How well do first-principles methods describe ZnPSe3 (R-3)?

Lattice constant c. In the lab it is 19.934 Å (295 K, powder X-ray diffraction). Calculations give 20.42 Å with HSE06+D3.

Lattice constant a. In the lab it is 6.287 Å (295 K, powder X-ray diffraction) and 6.29 Å (single crystal, single-crystal X-ray diffraction). Calculations give 6.272 Å with HSE06+D3.